Calculated properties

Compound  Symmetry  Theory  Remark  Enthalpy of formation [eV/atom]  measured
CrCoNi₂B₄  No. 6  SevenNet-l3i5 (machine-learned potential)  -  -0.3  -
Ag₃AsS₃ (silver thioarsenite)  No. 161  PBE  doubtful: it includes the strain energy of another functional's geometry  -0.1  formation enthalpy -111.3 kJ/mol (powder, 298 K, high-temperature reaction calorimetry)